First-principles data

With SevenNet-0 (machine-learned potential), we obtain for NbHfN2 [P-6m2] (lattice fixed to that of HfMoN2) (remark: without LO-TO splitting) a maximum zone-center phonon frequency (no LO-TO splitting) of 699 cm⁻¹.

With SCAN, we obtain for scandium monoarsenide [Fm-3m] (lattice fixed to that of ScS) a calculated energy band gap of 0.0 eV. Experiment gives unstrained ScAs (Fm-3m) a band gap of 0 eV (metallic, no gap).

With PET-OMat-S (machine-learned potential), we obtain for Co6ZrPtGe5 [P-6m2] a lowest Γ-point phonon frequency excluding acoustic modes (imaginary reported as negative) of -95.18 cm⁻¹.

Calculations on magnesium metagermanate [C2/m] (lattice fixed to that of MgSiO3) with PBE0 yield a calculated energy band gap of 5.7 eV. In experiments on unstrained MgGeO3 (Pbca), the optical gap is 5.68 eV (polycrystal, 295 K, diffuse reflectance).